Compound, Symmetry, System, Theory, Remark, Result, lab value
InAl3P3Sb, Pmm2, +3% isotropic strain within the (001) plane, r²SCAN, -, "energy relative to the unstrained cell 14.12 meV/atom; mean in-plane stress, positive in tension 3.076 GPa", -
Ti3W, Amm2, -, SCAN, -, density of states within about 0.2 eV of the Fermi level 1.454 states/eV per atom; mean Fermi velocity 2.533 10⁵ m/s, -
TiCuB, Cmcm, -, PBEsol, without LO-TO splitting, top optical phonon 875 cm-1, -
WC-type MoP, -, "+2.25% shear, axes [11-20] and [1-100]", r²SCAN, -, mean distance to the nearest neighbour 2.447 Å; shortest distance from Mo to its first shell of neighbours 2.447 Å; longest distance from Mo to its first shell of neighbours 2.460 Å, -
Li2HgCl3I, P1, -, PET-OMat-S (machine-learned potential), -, energy of formation -1.33 eV/atom, -
BaCO3, R3m, -, HSE06, -, theoretical band gap 6.32 eV, -
cubic SrFeO3, -, "under biaxial strain of +3% in the (110) plane, other dimensions fixed", PBEsol, without LO-TO splitting, top optical phonon 493 cm-1, "unstrained SrFeO3 (cubic perovskite, Pm-3m): highest zone-centre phonon 559 cm⁻¹ (300 K, far-infrared ellipsometry)"
BaSrAl2Ga2O8, P-3, -, r²SCAN, -, highest zone-centre vibration of the computed cell 907.6 cm⁻¹, -
SnCdSe2, P63mc, in the unit cell of SnZnSe2, r2SCAN+rVV10, without LO-TO splitting, top optical phonon 250 cm-1, -
HfNb5C3N3, P3m1, -, PBEsol, without LO-TO splitting, top optical phonon 741 cm-1, -
Fr2RbK3H6, Cm, -, PBEsol, without LO-TO splitting, top optical phonon 746 cm-1, -
CaY2SnN, P4/mmm, -, HSE06, -, theoretical band gap 0.00 eV, -
SrScIr4, F-43m, -, rev-vdW-DF2, -, energy of formation -0.41 eV/atom, -
Mo3CP2, R32, -, r²SCAN, -, longitudinal speed of sound in a polycrystal 7.686 km/s; transverse speed of sound in a polycrystal 4.347 km/s; elastic Debye temperature 610.4 K, -
MgGa2Se4, P-42m, -, SCAN+rVV10, -, energy of formation -0.85 eV/atom, -
InCuAsO4, I-4, -, PBEsol, -, volume 14.0 Å³/atom, -